Computed values

crystal, symmetry, system, observed, functional, V/N [Å³ per atom]
As2CuO2Y2Zn, P-4m2, (110) plane strained biaxially by +2.4%, -, DFT (r2SCAN), 17.3
AcCs2LaSSe3, Pm, -, -, PET-MAD-S 1.6 (machine-learned potential), 36.1
magnesium cadmium zinc selenide (MgCd3Zn3Se7), R3m, -, -, PET-OMat-S (machine-learned potential), 26.7
BInN2, P-4m2, -, -, PBEsol+D3, 9.8
InLiSeSnTe3, P1, -, -, PET-OMAD-S (machine-learned potential), 31.6
α-C3Mg2, -, (001) plane strained biaxially by -1.2%, -, vdW-DF, 13.1
titanium ruthenium silicide (TiRuSi), Pnma, -, TiRuSi (Ima2): volume = 14.16 Å³/atom (diffraction), DFT (r2SCAN), 14.4
scandium nickel fluoride (ScNiF6), R-3, P = 3 GPa, -, PET-OMat-S (machine-learned potential), 12.4